First-principles data

Q: What does DFT (PBEsol) give for C4 Ta1 W2 Zr1 (P2/m, #10)?
A: The lowest zone-centre optic mode frequency (negative when imaginary) is -89.07 cm-1.

Task: estimate the r2SCAN meta-GGA result for Mn2 P2 Ta1 (I4/mmm, #139).
Answer: formation enthalpy -0.31 eV/atom

Q: What does r2SCAN+D3(BJ) give for Ag2 Sb1 Se4 Sn1 (P2/m, #10) (biaxially strained by -2.4% in the (001) plane)?
A: The mean density of states in a window of roughly ±0.2 eV centred on EF is 0.196 states/eV per atom.

Q: What does MACE-MPA-0 (machine-learned potential) give for Al1 Nb1 Ru2 (P4/mmm, #123)?
A: The c44 is 107.3 GPa, the VRH Poisson's ratio is 0.304, the vL (polycrystal) is 6.846 km/s, the aggregate shear-wave velocity VS is 3.631 km/s and the θD^el is 490.4 K.

Task: estimate the optB88-vdW result for Al1 Cd1 F5 (Immm, #71).
Answer: formation enthalpy -3.16 eV/atom

Q: What does WC give for InSH (P-6m2)?
A: The formation enthalpy is 0.08 eV/atom.

Q: What does HSE06 hybrid DFT give for NaSbTe2 (R3m)?
A: The electron effective mass is 0.15 m0.

Task: estimate the MACE-MPA-0 (machine-learned potential) result for K4 Ni1 Pd1 Se4 (C2/m, #12).
Answer: formation enthalpy -0.87 eV/atom

Q: What does vdW-DF2 give for Cu1 In2 Pd2 (P-3m1, #164) (remark: doubtful: it includes the strain energy of another functional's geometry)?
A: The formation enthalpy is -0.10 eV/atom.

Q: What does PBE0 give for F6 Hg1 Ni1 (R-3, #148)?
A: The computed VBM–CBM gap is 3.90 eV.

Q: What does rev-vdW-DF2 give for WSBr4 (P-1) (at 2 GPa) (remark: doubtful)?
A: The hole effective mass (harmonic mean over directions) is 1.232 m0.

Task: estimate the HSE06+D3 result for C2H4P4 (Cc, #9) (under an applied pressure of 1.5 GPa).
Answer: maximum first-shell bond length around phosphorus 2.096 Å and volume change -16.32 %

Task: estimate the r2SCAN+D3(BJ) result for LuVPO (Pmma) (on the lattice of LuVAsO).
Answer: largest atomic spin magnetic moment 2.083 Bohr magnetons

Task: estimate the r2SCAN meta-GGA result for Co5 Ni4 (I4/mmm, #139).
Answer: V/N 10.6 Å³/atom

Q: What does DFT (PBEsol) give for Cu1 O2 Sr1 (Cmmm, #65)?
A: The mean density of states in a window of roughly ±0.2 eV centred on EF is 0.554 states/eV per atom.

Task: estimate the r2SCAN+D3(BJ) result for C1 Se2 (Pa-3, #205) (under an applied pressure of 0.5 GPa).
Answer: computed VBM–CBM gap 2.55 eV

Q: What does PET-OMat-S (machine-learned potential) give for Cu1 La3 S7 Si1 (P63, #173)?
A: The V/N is 22.7 Å³/atom.

Q: What does vdW-DF-cx give for Sr3W2N6 (I4/mmm) (on the lattice of Ca3W2N6)?
A: The mean density of states in a window of roughly ±0.4 eV centred on EF is 0.104 states/eV per atom.

Task: estimate the HSEsol result for ScV2B6 (P6/mmm) (P6/mmm order with 42% unlike pairs).
Answer: mean density of states in a window of roughly ±0.4 eV centred on EF 0.223 states/eV per atom

Q: What does MACE-MPA-0 (machine-learned potential) give for hexagonal close-packed Ni (biaxially strained by -1% in the (10-10) plane)?
A: The V/N is 10.8 Å³/atom.
In experiments on unstrained Ni (Fm-3m), the volume is 10.94 Å³/atom (diffraction).

Q: What does DSH give for O3 Pb1 Ti1 (R3c, #161)?
A: The computed VBM–CBM gap is 4.02 eV.

Q: What does HSE06+D3(BJ) give for C10H6N2O4 (P-1)?
A: The computed VBM–CBM gap is 3.01 eV.

Q: What does r2SCAN meta-GGA give for As2 In4 N1 Sb1 (R3m, #160) (under uniaxial strain of -3% in the [0001] direction)?
A: The V/N is 26.3 Å³/atom.

Q: What does EAM (force field) give for Al3 Ni1 (Pmmm, #47) (biaxially strained by +1.6% in the (001) plane)?
A: The V/N is 14.0 Å³/atom.